Simulation summary

Formula & Space group & Case & Theory & Remark & Result & measured \\
\hline
bismuth orthogermanate & I$\bar{4}$3d & - & HSE06+D3 & - & C$_{33}$ 130 GPa; C$_{44}$ 46.2 GPa; C$_{66}$ 46.2 GPa & C44 = 43.6 GPa (single crystal, 298 K) \\
cubic barium difluoride & - & - & vdW-DF2 & - & aggregate shear modulus 23.0 GPa; isotropic Young's modulus 60.4 GPa; effective isotropic Poisson ratio 0.315; C$_{11}$ 85.6 GPa; C$_{12}$ 38.8 GPa; C$_{13}$ 38.8 GPa & shear modulus = 25.1 GPa (frankdicksonite, 298 K), Young's modulus = 65 GPa (cubic, polycrystal, 293 K), Poisson's ratio = 0.31 (cubic, polycrystal, 293 K), C11 = 90.4 GPa (fluorite, single crystal), C12 = 41.57 GPa (single crystal, 298 K) \\
InBiBa$_{2}$S$_{5}$ & Cmc2$_{1}$ & - & GGA-PBEsol & - & volume per atom 27 Å³/atom & volume = 27.36 Å³/atom (293 K, diffraction) \\
sodium indate & R$\bar{3}$m & - & PBE0 & - & calculated energy gap 4.3 eV & band gap = 3.9 eV (powder) \\
V$_{5}$Ge$_{3}$ & I4/mcm & - & optB86b-vdW & - & a 9.517 Å; lattice parameter c 4.805 Å & a = 9.566, c = 4.841 Å (polycrystal, powder X-ray diffraction) \\
scheelite-type potassium metaperiodate & - & - & r²SCANh & of the electrons alone, at long wavelengths & refractive index (RI) 1.60; refractive index anisotropy (Δn) 0.0267 & refractive index = 1.63 (at 589 nm) \\
orthoferrite YFO & - & - & r2SCAN meta-GGA & - & volume per atom 11 Å³/atom & volume = 11.19 Å³/atom (diffraction) \\
YCd$_{4}$O$_{10}$B$_{3}$ & Cm & - & LAK & - & a 8.005 Å; lattice parameter b 15.911 Å; lattice parameter c 3.525 Å; angle β between lattice vectors a and c 100.27 degrees & - \\
SnCdNa$_{2}$S$_{4}$ & C2 & - & PBE0 & - & calculated minimum direct energy gap 3.76 eV & - \\
A-type dipraseodymium trioxide & P$\bar{3}$m1 & with r2SCAN cell and atomic positions & G0W0 and the Bethe-Salpeter equation, for the lowest exciton, which may be dark or indirect & estimated for the indirect exciton, with the direct one at 5.55 eV; 4f levels left out & calculated E$_{g}$^opt 5.17 eV & band gap = 3.8 eV (hexagonal) \\
TiNiSb & F-43m & - & HSEsol & in its own antiferromagnetic order & net magnetization 0.0 μ_B/atom & - \\
K2EuGeSe5 & P21/c & - & PBE0 & - & volume per atom 30 Å³/atom & volume = 29.22 Å³/atom (167 K, diffraction) \\
rock-salt strontium monoselenide & Fm$\bar{3}$m & - & PET-OMat, harmonic, on a structure that the potential relaxed and DFT didn't & - & TO(Γ) frequency 127 1/cm & zone-centre TO phonon = 141 cm⁻¹ \\
scheelite lithium yttrium tetrafluoride & - & - & r²SCANh & - & a 5.148 Å; lattice parameter c 10.710 Å & a = 5.175, c = 10.74 Å (scheelite type) \\
BaDy2CuO5 & Pnma & - & r²SCAN+D4 & 4f levels left out & calculated minimum direct energy gap 1.59 eV & - \\
stolzite (lead tungsten oxide) & - & using r2SCAN+D4 cell and atomic positions & r2SCAN meta-GGA & of the electrons alone, at long wavelengths & refractive index (RI) 2.14; refractive index anisotropy (Δn) 0.0606 & refractive index = 2.269 (stolzite, at 589 nm), size of the birefringence = 0.08 (stolzite, at 589 nm) \\